| crystal | symmetry | system | method | remark | top zone-centre optical mode [1/cm] | experiment |
|---|---|---|---|---|---|---|
| Al6 C10 Hf3 V3 | P-3m1, No. 164 | - | SevenNet-l3i5 (machine-learned potential) | without LO-TO splitting | 854 | - |
| LaSi2 (lanthanum disilicide) | P6/mmm, No. 191 | keeping the LaGa2 lattice | PET-OMat-S (machine-learned potential) | without LO-TO splitting | 270 | - |
| Ag3 Bi2 O6 Sb1 | P-3m1, No. 164 | - | SevenNet-l3i5 (machine-learned potential) | without LO-TO splitting | 362 | - |
| Al3 Ga1 N6 Sc2 | P3m1, No. 156 | - | PET-OMAD-S+D3(BJ) (machine-learned potential) | without LO-TO splitting | 769 | - |
| rock salt indium nitride | - | keeping the ScN lattice | MACE-MPA-0 (machine-learned potential) | without LO-TO splitting | 348 | InN (F-43m): highest zone-centre phonon = 457 cm⁻¹ (film, Raman scattering) |
| ZrN (zirconium nitride) | P63/mmc, No. 194 | ε_biax = -4.5% in the (0001) plane | WC | without LO-TO splitting | 645 | - |
| C2 Nb1 Sn1 | P-3m1, No. 164 | - | PET-OMAD-S (machine-learned potential) | without LO-TO splitting | 664 | - |
| Hf1 Nb3 Si4 | Pm, No. 6 | - | PET-OMat-S (machine-learned potential) | without LO-TO splitting | 440 | - |
| CaF2-type cobalt disilicide | - | - | SevenNet-0 (machine-learned potential) | without LO-TO splitting | 319 | - |
| MoGeSi | I4mm | - | PBE | without LO-TO splitting | 349 | - |
| Li2 O3 V1 | Cc, No. 9 | - | PET-OMat-S (machine-learned potential) | without LO-TO splitting | 693 | - |
| Ge1 O8 Si2 Zr1 | P3m1, No. 156 | - | MACE-MPA-0 (machine-learned potential) | without LO-TO splitting | 1108 | - |